Computed values

With r²SCAN, we obtain for La7Be3B39 (space group R3) an E_f of -0.55 eV/atom.

Calculations on NaSrP (space group P4/nmm) with r²SCAN yield an E_f of -0.96 eV/atom.

Calculations on Sc4B3Bi (space group P3) with r²SCAN yield an E_f of -0.66 eV/atom.

Calculations on Fe8Co2Al9Si (space group P4/m) with r²SCAN yield an E_f of -0.26 eV/atom.

With r²SCAN+rVV10, we obtain for CuGaGeP3 (space group P2) an E_f of -0.23 eV/atom.

Calculations on LiMoN2 (space group P63/mmc) with r²SCAN yield an E_f of -0.64 eV/atom. As measured, LiMoN2 (R3) has a formation enthalpy of -390 kJ/mol (high-temperature calorimetry).

Calculations on NdYSc2O6 (space group Pmc21) with r²SCAN yield an E_f of -3.82 eV/atom.

With r²SCAN+rVV10, we obtain for ZnSb (space group P63/mmc) an E_f of 0.10 eV/atom. In the lab, ZnSb (Pbca) shows a formation enthalpy of -4.552 kcal/mol (298 K).

Calculations on Rh2Si3Bi (space group P21/m) with r²SCAN yield an E_f of -0.33 eV/atom.

Calculations on PdSiSe3 (space group C2/m) with r²SCAN+rVV10 yield an E_f of -0.46 eV/atom.

With r²SCAN+rVV10, we obtain for LaMg2AsS5 (space group P-1) an E_f of -1.47 eV/atom.

With r²SCAN+rVV10, we obtain for Ge3As4 (space group P4/nmm) an E_f of 0.11 eV/atom.

With r²SCAN+rVV10, we obtain for Al2ZrS5 (space group I-4) an E_f of -1.41 eV/atom.

Calculations on Ti2Zn3Si (space group Pmc21) with r²SCAN yield an E_f of -0.37 eV/atom.

Calculations on CrC3O6 (space group Pnnn) with r²SCAN+U+rVV10 yield an E_f of -1.44 eV/atom.

With r²SCAN+rVV10, we obtain for LaAl3Te6 (space group Cc) an E_f of -0.81 eV/atom.

Calculations on MnGaB (space group Pmmn) with r²SCAN yield an E_f of -0.26 eV/atom.

Calculations on Ti4CoIr (space group Cmmm) with r²SCAN yield an E_f of -0.53 eV/atom.

Calculations on ThB (space group Cmcm) with r²SCAN yield an E_f of -0.34 eV/atom.

With r²SCAN, we obtain for BaAl2TeO6 (space group P-1) an E_f of -2.64 eV/atom.

With r²SCAN, we obtain for CaTiRhAgBi3 (space group Pmm2) an E_f of -0.48 eV/atom.

With r²SCAN, we obtain for Er2Al3N5 (space group Cmc21) an E_f of -1.67 eV/atom.

Calculations on Tl2TeO6 (space group P212121) with r²SCAN+rVV10 yield an E_f of -1.01 eV/atom.

With r²SCAN, we obtain for MnAs (space group P63/mmc) an E_f of -0.41 eV/atom. As measured, MnAs (kaneite, P63/mmc) has a formation enthalpy of -57.3 kJ/mol (single crystal, 298.15 K).

Calculations on CoGeS4 (space group C2/m) with r²SCAN+rVV10 yield an E_f of -0.36 eV/atom.

With r²SCAN+U, we obtain for Co2IrO4 (space group Pnnm) an E_f of -1.12 eV/atom.

With r²SCAN, we obtain for CaAl2TaS6 (space group P-1) an E_f of -1.46 eV/atom.

Calculations on IrI2Br2 (space group P-1) with r²SCAN+rVV10 yield an E_f of -0.23 eV/atom.

Calculations on Ir2O3F (space group C2/m) with r²SCAN yield an E_f of -1.00 eV/atom.

Calculations on Tm3Fe4Ge4 (space group Immm) with r²SCAN yield an E_f of -0.53 eV/atom.

With r²SCAN, we obtain for NbSn2 (space group Fddd) (NSP calculation) an E_f of -0.11 eV/atom.

With r²SCAN, we obtain for CaZnSnN2 (space group R-3m) an E_f of -0.47 eV/atom.